Simulation summary

Crystal  Symmetry  System  Method  Remark  Result  experimental value
Ga2Ti2O7 (gallium titanium oxide)  P21/c, monoclinic  (010) face, t_film = 9.8 Å  DFT-HSE06  -  ionization energy 8.33 eV  -
Al3B5N5P3  Cm  sheet, 2 layers  rVV10  -  m_e* 0.68 m_0  -
Ca4Bi4O8IBrCl2  Cm  -  DFT-PBEsol  -  m_e* 0.69 m_0  -
TiAu2Cu intermetallic  P4/mmm, tetragonal  (110) face, t_film = 8.4 Å  DFT-PBEsol  -  net magnetization 0.20 μB per atom  -
ZrIrAs  P-62m  (10-10) surface, 11.4 Å film  DFT-HSE06  -  D(E) averaged from about 0.2 eV below to about 0.2 eV above E_F 0.260 states/eV per atom  -
NbW6Mo intermetallic  P4/mmm, tetragonal  Sc_Nb center, 1 out of 4  r²SCAN+SOC  doubtful: it includes the strain energy of another functional's geometry  ΔE_sub 0.79 eV  -
GaBP2  P3m1, trigonal  B_Ga (q = 0) center (site 1 of 2), 32-atom simulation cell, with respect to the elemental phases  DFT-r2SCAN  -  E_form 0.03 eV  -
Zr2Nb3Fe intermetallic  R-3m, rhombohedral  Sc_Nb center, 8.33% Sc doping  DFT-r2SCAN  -  unit cell dimension a 5.663 Å; length of lattice vector c 12.09 Å; mean distance between the dopant and its 12 nearest neighbours 2.983 Å; ΔV_atom/V_atom 0.691 %  -
Ba2RuAlO6 (barium ruthenium aluminum oxide)  Fm-3m, cubic  -  MACE-MPA-0 (machine-learned potential)  not the ground state  ΔE_f -2.36 eV per atom  -
Cd2Sn3ZnO6  Cm  neutral Cu interstitial, 24-atom cell, from the pure elements  rVV10  doubtful: it relaxed to a cell whose proportions differ from the given one's by over 8%  E_form 1.21 eV  -
A15 iron(001) slab  Pm-3n, cubic  t_film = 11.6 Å  EAM (force field)  -  E_surf 2.16 J m⁻²  Fe (δ, Im-3m): mean surface energy 2.08 J/m² (at the melting point)
germanium carbide  P2/m, monoclinic  freestanding sheet, layer count 1  HSE06+D3(BJ)  -  ionization energy 4.71 eV  -
AsP5  -  sheet  DFT-r2SCAN  doubtful  electron affinity (EA) 4.14 eV  -
SrAl intermetallic  R-3m, rhombohedral  (11-20) face, t_film = 4.5 Å  DFT (LDA)  -  work function φ 3.05 eV  -
barium pyrovanadate(110) slab  C2/m, monoclinic  t_film = 12.3 Å  DFT-HSE06  -  calculated minimum vertical band gap 5.096 eV  bulk Ba2V2O7 (P-1): band gap 3.09 eV (powder, UV-visible absorption edge)
Ti2TaZn6 intermetallic  P6/mmm, hexagonal  -  DFT-PBEsol  -  wavenumber of the lowest-lying optical phonon at the Brillouin zone centre (negative if imaginary) 96.88 cm^-1  -
Nb3Au2 intermetallic  I4/mmm, tetragonal  -  DFT-r2SCAN  -  unit cell dimension a 3.399 Å; length of lattice vector c 15.31 Å  a = 3.38, c = 15.18 Å (diffraction)
PdNi4AlP (palladium nickel aluminum phosphide)  P4/mmm, tetragonal  -  r²SCAN+SOC  -  D(E) averaged from about 0.4 eV below to about 0.4 eV above E_F 0.278 states/eV per atom  -
Sc2Cu3Al intermetallic  P63/mmc, hexagonal  -  DFT-HSE06  -  D(E) averaged from about 0.4 eV below to about 0.4 eV above E_F 0.498 states/eV per atom  -
MnRhP  Pnma  (010) surface, 3.6 Å film  DFT-r2SCAN  -  E_surf 1.64 J m⁻²  -
BaIrGa6  P4/mmm  neutral Ga vacancy (next to 5 Ga), 32-atom cell  DFT-r2SCAN  -  mean radial shift ⟨Δr⟩ of the defect's first neighbours (negative if inward) 0.053 Å; maximum host-atom displacement 0.084 Å  -
Sn5Ge6C  Cm, monoclinic  C_i (q = 0) center, 36 atoms per supercell  DFT-PBEsol  -  D(E) averaged from about 0.4 eV below to about 0.4 eV above E_F 0.145 states/eV per atom  -
Y3Cu2AgAl3 intermetallic  P-6, hexagonal  -  vdW-DF3-opt1  -  D(E) averaged from about 0.4 eV below to about 0.4 eV above E_F 0.577 states/eV per atom  -
titanium trisulfide  Cmcm, orthorhombic  freestanding sheet, layer count 1  HLE17  -  electron affinity (EA) 6.27 eV  -
Ti2ZnAl3 intermetallic  P63/mmc, hexagonal  -  PBEsol+DMFT  -  maximum PM-phase persistent d-shell moment 0.280 μB; highest instantaneous on-site magnetic moment of the d electrons 1.681 μB; quasiparticle mass enhancement 1.260  -
NaSc2BiO6 (sodium scandium bismuth oxide)  R3, rhombohedral  Na_Bi (q = 0) center, 40 atoms per supercell  rev-vdW-DF2  -  calculated largest spacing between adjacent energy levels near the Fermi level 1.422 eV; calculated HOMO-LUMO energy gap ΔE_HL 0.000 eV  -
La2CoRhO6 (lanthanum cobalt rhodium oxide)  R-3, rhombohedral  (11-20) face, t_film = 11.2 Å  r²SCAN+rVV10  -  electron affinity (EA) 4.96 eV  -
chromium nitride  I4/mmm, tetragonal  -  DFT-HSE06  -  calculated largest spacing between adjacent energy levels near the Fermi level 1.622 eV; calculated HOMO-LUMO energy gap ΔE_HL 1.622 eV; largest atomic spin magnetic moment 2.740 μB  CrN (phase not stated): ordered moment 2.36 μB (for Cr, 4.2 K, low-temperature distorted phase, neutron diffraction)
monoclinic V6C5(110) slab  C2/m, monoclinic  t_film = 4.2 Å  DFT-HSE06  -  work function φ 3.21 eV  -
Ti3Ru intermetallic  Cmcm, orthorhombic  (010) face, t_film = 8.8 Å  HSE12s  doubtful: it includes the strain energy of another functional's geometry  E_surf 2.12 J m⁻²  -
RbBrF6  R-3m  -  DFT-PBEsol  -  calculated electronic band gap 3.91 eV  -
Sr2Rh4AgSb3 (strontium rhodium silver antimonide)  P-4m2, tetragonal  Pd_Rh center (site 1 of 3), 1 out of 16  DFT-PBEsol  -  ΔE_sub 0.05 eV  -